First-principles data

Formula	Symmetry	System	Functional	Remark	Result	experiment
zirconia (ZrO2)	P4_2/nmc, #137	-	TM	-	calculated smallest direct gap 4.205 eV	ZrO2 (tetragonal, P42/nmc): smallest direct gap 5.87 eV (film, nanostructure, 5 nm layers in Al2O3 nanolaminate, Al2O3 absorption subtracted, optical transmission and reflection)
BaSrZnP2	Cmc21	-	B1WC	-	calculated smallest direct gap 1.478 eV	-
Li2RbSeCl	I4mm, #107	-	SCAN+rVV10	doubtful: the cell isn't fully relaxed	calculated smallest direct gap 3.580 eV	-
HgZn2CdSSe3	Cm	-1.5% biaxial strain in the (001) plane	hybrid DFT (HSE06)	-	calculated smallest direct gap 1.294 eV; E(ε) − E(0) 2.788 meV/atom; average of the two in-plane principal stresses (tension taken as positive) -1.196 GPa	-
PtSnMoS6	Cm, #8	-	HISS	doubtful	calculated smallest direct gap 0.586 eV	-
ZnSe	I4/m	-	DFT (r2SCAN)	-	calculated smallest direct gap 1.889 eV	ZnSe (zincblende, F-43m): band gap 2.67 eV
AlGa2P2N	Cm, #8	-	GW (G₀W₀@HSE06)	-	calculated smallest direct gap 1.745 eV	-
YIn2GaN4	P-42m	on the lattice of YScIn2N4	RS-DDH	-	calculated smallest direct gap 1.699 eV	-
cadmium selenide (CdSe)	P4_2/mnm, #136	-	HSE12	-	calculated smallest direct gap 1.967 eV	CdSe (α, P63mc): band gap 1.74 eV (298 K)
AgYSr2Se4	P2/m, #10	-	hybrid DFT (HSE06)	-	calculated smallest direct gap 2.171 eV	-
Cu2La6SiGeSe14	P3, #143	[1-100] axis strained uniaxially by -3.6%	DFT (r2SCAN)	-	calculated smallest direct gap 1.693 eV	-
Cd2ZnSe3	Cc, #9	-	r2SCAN+D4	-	calculated smallest direct gap 1.231 eV	Cd2ZnSe3 (alloy, P63mc): band gap 1.99 eV (295 K, photoluminescence)